Simulation summary

crystal & symmetry & expt. & method & result \\
\hline
MgHgPtO$_4$ & Imma, #74 & - & DFT-r2SCAN & avg. Bader vol. (Mg) 4.6 Å³; avg. Bader vol. (Hg) 20.4 Å³; avg. Bader vol. (Pt) 13.2 Å³; avg. Bader vol. (O) 12.3 Å³ \\
C$_{18}$H$_{19}$N & C2, #5 & - & r²SCAN+rVV10 & conduction-band density-of-states effective mass 11 mₑ; conduction band effective density of states N$_c$ at room temperature 9.2e+20 per cm³; energy separation to the next conduction band 0.01 eV; hole effective mass 18 mₑ; m*$_{DOS}$,h 9.3 mₑ; effective DOS N$_v$ (T = 300 K) 7.1e+20 per cm³ \\
La$_2$MgIrO$_6$ & R-3, #148 & La2MgIrO6 (P21/c): ordered moment = 0.6 μB (for Ir, new refinement of earlier neutron powder data) & DFT-HSE06 & largest sphere-integrated Ir moment magnitude 0.51 μB \\
Ba(SCN)Cl·H$_2$O & Pnma, #62 & - & r²SCAN+rVV10 & E$_{hull}$ 105 meV atom⁻¹; atomisation energy per atom 4.57 eV per atom; density ρ 3.00 g/cm^3 \\
YHf5 & P-62m & - & DFT-r2SCAN & mean Bader charge on yttrium atoms 1.18 e; mean Bader charge on hafnium atoms -0.22 e \\
C$_{28}$H$_{26}$Si$_2$ & P-1, #2 & - & r²SCAN+rVV10 shifted to the HSE06 gap & calculated absorption onset energy minus bandgap 0.07 eV; photon energy at which the direct absorption coefficient reaches 10 μm⁻¹ 1.54 eV; α$_{dir}$(589 nm) 0.00 per μm; limiting efficiency of a 0.5-micrometre-thick solar cell based on the direct absorption spectrum 25.8 % \\
Ca$_2$Ir$_3$AuGa$_4$ & P-4m2, #115 & - & DFT-r2SCAN & bulk modulus B 124 GPa \\
α-AgSbS2 & C2/c & - & DFT-r2SCAN & EFG V$_{zz}$ (Sb) -23.8 ×10²¹ V/m²; electric field gradient asymmetry η at the antimony nucleus 0.30; size of the Sb NMR quadrupolar coupling C$_Q$ 313 MHz; highest pure quadrupole resonance frequency of antimony 92.1 MHz \\
YAgAu$_2$ & Fm-3m, #225 & - & DFT-r2SCAN & absorption cross section per unit volume of a small sphere in water from 400 to 700 nm 40 μm²/μm³; absorption cross section per unit volume of a small sphere in water from 700 to 1350 nm 2.4 μm²/μm³ \\
Rb$_2$SbBrCl$_6$ & P-1, #2 & - & r²SCAN + spin-orbit coupling & valence-band spin splitting Δ$_v$ 0.00 meV; valence-band spin-splitting coefficient α 0.00 eV Å; spin-splitting energy ΔE (CB) 0.00 meV; coefficient α of the linear-in-k spin splitting in the conduction band 0.00 eV Å \\
CsRbHgCl$_4$ & P2$_1$/m, #11 & - & r²SCAN+rVV10 & m$_e$* 0.62 mₑ \\
CoSF & P2/m & - & DFT-r2SCAN & pressure derivative of the band gap -7.3 meV/GPa; calculated slope of E$_g$ versus the natural logarithm of volume 0.69 eV; calculated derivative of the smallest direct gap with respect to ln V 0.66 eV; logarithmic volume derivative of the magnetic moment 0.19; B 94.3 GPa \\
Bi$_2$ZnF$_{12}$ & P-1, #2 & - & r²SCAN+rVV10 & Bi 6s electron count per atom (filled states) 0.9; VBM-referenced center of mass of the occupied Bi 6s partial DOS -7.95 eV; Bi 6p electron count per atom (filled states) 0.8; VBM-referenced center of mass of the occupied Bi 6p partial DOS -3.31 eV; Zn 3d electron count per atom (filled states) 9.9; VBM-referenced center of mass of the occupied Zn 3d partial DOS -2.34 eV \\
CuMnTaO$_6$ & P4$_2$nm, #102 & - & r²SCAN+U shifted to the HSE06 gap & calculated absorption onset energy minus bandgap 0.29 eV; photon energy at which the direct absorption coefficient reaches 10 μm⁻¹ 2.30 eV; α$_{dir}$(589 nm) 0.53 per μm; limiting efficiency of a 0.5-micrometre-thick solar cell based on the direct absorption spectrum 17.9 % \\
CoCrTeO$_6$ & P-31c, #163 & - & r²SCAN+U & shortest Cr–O bond length 1.92 Å; shortest Te–O bond length 1.93 Å; shortest Co–O bond length 2.12 Å \\
Bi$_{2}$Cs$_{3}$K$_{2}$Rb & No. 156 & - & r²SCAN+rVV10 & m$_e$* (∥ ab) 0.17 mₑ; effective mass of electrons along the crystallographic c axis 0.15 mₑ \\
ScHfIr$_6$ & P4/mmm, #123 & - & DFT-r2SCAN & Sc 3d PDOS at E$_F$ (states/eV/Sc atom) 0.58; Hf 5d PDOS at E$_F$ (states/eV/Hf atom) 0.61; Ir 5d PDOS at E$_F$ (states/eV/Ir atom) 0.90 \\
Ba$_4$IrO$_6$ & R-3c, #167 & - & DFT-r2SCAN & mean Bader charge on barium atoms 1.52 e; mean Bader charge on iridium atoms 1.56 e; mean Bader charge on oxygen atoms -1.27 e \\
ScHf$_2$Zr$_3$ & P-62m, #189 & - & DFT-r2SCAN & heat of formation 0.0 eV per atom \\
La2Pt4GeAs3 & P-4m2 & - & DFT-r2SCAN & plasma frequency 3.87 eV; v$_F$,rms 5.50 ×10⁵ m/s; electrical resistivity times electron MFP 19.3 ×10⁻¹⁶ Ω m²; minimum unscreened plasma frequency 2.80 eV; plasma frequency along the direction where it is highest 4.31 eV; ρ$_{0λ}$ along the best axis 15.8 ×10⁻¹⁶ Ω m² \\
D022 zirconium trialuminide & - & - & DFT-r2SCAN & absorption cross section per unit volume of a small sphere in water from 400 to 700 nm 8.3 μm²/μm³; absorption cross section per unit volume of a small sphere in water from 700 to 1350 nm 5.9 μm²/μm³ \\
SrPd$_2$AsP & I4mm, #107 & - & DFT-r2SCAN & mean imaginary part of the interband dielectric function from 800 to 2500 nm 15 \\
AgSbBr4 & C2/c & - & r²SCAN+rVV10 & VBM-referenced center of mass of the occupied Br 4p partial DOS -2.62 eV \\
BaScGa & P4/nmm, #129 & - & DFT-r2SCAN & interband part of Im ε(ω) at a photon energy of 3 eV 12; interband part of Im ε(ω) at a photon energy of 5 eV 5.2 \\